Simulation summary

| Crystal | Space group | Case | Functional | Average volume per atom [Å^3/atom] | experiment |
|---|---|---|---|---|---|
| Nd₂NiO₄ | #139 | +2% (110) biaxial strain | PET-OMat-S (machine-learned potential) | 14.4 | unstrained Nd2NiO4 (I4/mmm): volume = 12.96 Å³/atom (diffraction) |
| MgPb₂S₂Se | #71 | -2.4% (001) biaxial strain | revPBE | 24.8 | - |
| Ba₃ZrTi₂O₉ | #25 | +1.2% (001) biaxial strain | r²SCAN | 13.9 | - |
| CrBiMoSb₃ | #6 | under uniaxial strain of -1.2% in the [100] direction | GGA-PBEsol | 23.0 | - |
| InB₂N₂P | #156 | - | r²SCAN+D4 | 10.2 | - |
| In₂GaAsBi₂ | #156 | at 2 GPa | GGA-PBEsol | 31.1 | - |
| CuScBr₄ | #12 | - | LDA | 24.4 | - |
| PtNi3Ge4 | Cmmm | at 4 GPa | PET-OMat-S (machine-learned potential) | 13.6 | - |
| Fe₂Co₅Cu₃ | #156 | - | EAM (force field) | 11.4 | - |
| RuCoAgAl | #216 | - | SevenNet-0 (machine-learned potential) | 14.5 | - |
| Sc₂AlY₃N₆ | #10 | - | LDA | 12.0 | - |
| rock-salt BaS | Fm-3m | - | PET-OMat-S+D3(BJ) (machine-learned potential) | 32.6 | volume = 32.58 Å³/atom (diffraction) |
| BN | P-6m2 | -1% uniaxial strain along [11-20] | rev-vdW-DF2 | 8.8 | unstrained BN (F-43m): volume = 5.91 Å³/atom (diffraction) |
| TiVO₄ | #44 | - | GGA-PBE | 11.4 | - |
| MgIn2GeO6 | P-6m2 | at 6 GPa | LDA | 11.1 | - |
| Gd₄Pt₁₅Pd | #123 | - | PBE+U | 17.4 | - |
| ZrWO₅ | #6 | +1% (001) biaxial strain | r²SCAN | 13.9 | - |
| Cu3VO4 | I-42m | at 2 GPa | GGA-PBE | 11.7 | - |
| baddeleyite-type TiO₂ | - | -0.8% (001) biaxial strain | GGA-PBEsol | 9.5 | unstrained TiO2 (P21/c): volume = 8.68 Å³/atom (diffraction) |
| Sb₂O₃ | #164 | - | PBE+D3(BJ)-ATM | 14.2 | Sb2O3 (Fd-3m): volume = 17.10 Å³/atom (diffraction) |
| NaBiS2 | P4/mmm | at 4 GPa | PW91 | 21.9 | - |
| Li₃As | #194 | - | GGA-PBEsol | 15.7 | volume = 16.27 Å³/atom (diffraction) |
| Co2Si | P63/mmc | at 10 GPa | PET-OMat-S (machine-learned potential) | 10.3 | Co2Si (Pnma) at ambient pressure: volume = 10.89 Å³/atom (diffraction) |
| Ge₂As₂STe₄ | #8 | - | PET-OMat-S (machine-learned potential) | 28.3 | - |